1. Hf2Zr2Ir2CoNi in P-4m2: r²SCAN V/N 17.0 Å³ per atom
2. CaC2-type barium peroxide: LDA V/N 15.7 Å³ per atom; vs lab value: volume = 16.52 Å³/atom (diffraction)
3. Sc3CuZn2CdSi2 in Amm2: GGA-PBEsol V/N 16.6 Å³ per atom
4. Ni3AgCo2Sn2 in Pm: PET-OMat-S (machine-learned potential) V/N 13.9 Å³ per atom
5. BaLaBi in I4/mmm: GGA-PBEsol V/N 38.1 Å³ per atom
6. SrAgTaS4 in P21/m: GAM V/N 27.7 Å³ per atom
7. In5NAsP2Sb in Pm: GGA-PBEsol V/N 25.4 Å³ per atom
8. NbFe3Ga2 in P-3m1: r²SCAN (remark: doubtful) V/N 13.6 Å³ per atom
9. Heusler TiFe2Sn: mBEEF V/N 13.3 Å³ per atom; vs lab value: volume = 13.96 Å³/atom (diffraction)
10. Li3SbNi2O6 in C2/m: GGA-PBEsol V/N 9.3 Å³ per atom; vs lab value: volume = 9.40 Å³/atom (298 K, diffraction)
11. KAu3Sn3 in Pmmn: r2SCAN+SOC V/N 24.1 Å³ per atom; vs lab value: volume = 23.64 Å³/atom (293 K, diffraction)
12. RuIrO4 in Cmmm: r²SCAN V/N 10.6 Å³ per atom
13. BaMgAg in Pnma: MACE-MPA-0 (machine-learned potential) V/N 31.0 Å³ per atom
14. Y2Pd2Au in P4/mbm: r²SCAN V/N 21.1 Å³ per atom
15. NaAg2Bi3ZrS8 in C2/m: r²SCAN V/N 23.7 Å³ per atom
16. TiMo3 in Immm: PET-OMAD-S (machine-learned potential) V/N 15.3 Å³ per atom
17. CrPd3 in Pm-3m: MACE-MPA-0 (machine-learned potential) V/N 15.1 Å³ per atom
18. Y6S3Te5Se in Cm: MACE-MPA-0+D3(BJ) (machine-learned potential) V/N 29.4 Å³ per atom
19. CoPd2Ge5Sb3 in P1: GGA-PBEsol V/N 19.5 Å³ per atom
20. BaIn4Bi2 in P42/mnm: PET-MAD-S 1.6 (machine-learned potential) V/N 32.1 Å³ per atom
21. TaTe3 in P21/m: LDA V/N 26.1 Å³ per atom
22. ZrTi2Te6 in P-31m: r2SCAN+rVV10 V/N 28.7 Å³ per atom
23. AlCu3 in Pmmn: EAM (force field) (remark: doubtful: it relaxed to a cell whose proportions differ from the given one's by over 8%) V/N 13.2 Å³ per atom
24. CdCuSi2P4 in I-4: r2SCAN+D3(BJ) V/N 19.1 Å³ per atom